First-principles data

In$_2$AuPd (space group P-3m1) by TPSS (remark: doubtful: it includes the strain energy of another functional's geometry) => formation energy -0.29 eV per atom
In$_6$Ir (space group P4/mmm) by hybrid DFT (HSE06) => cell volume per atom 24.0 Å³/atom
Cd$_2$Pb$_2$S$_3$Te (space group R3m) by AM05 => cell volume per atom 31.8 Å³/atom
YPd2Al (space group P63/mmc), +3.38% shear strain between [11-20] and [1-100] by PET-OMAD-S (machine-learned potential) (remark: without LO-TO splitting) => ω$_{max}$(Γ) 303 cm⁻¹
Mo$_5$Ta$_3$ (space group P4mm) by EAM (force field) => wavenumber of the lowest-lying optical phonon at the Brillouin zone centre (negative if imaginary) 65.27 cm⁻¹
r-boron nitride by hybrid DFT (HSE06) => computed VBM–CBM gap 5.39 eV; vs experiment: optical gap = 5.95 eV (3-layer polytype, 8 K, micro-photoluminescence)
Mo$_3$WTa$_2$ (space group Amm2) by DFT (PBEsol) (remark: without LO-TO splitting) => ω$_{max}$(Γ) 249 cm⁻¹
NiHf$_3$ (space group P4/mmm) by rev-vdW-DF2 => formation energy -0.24 eV per atom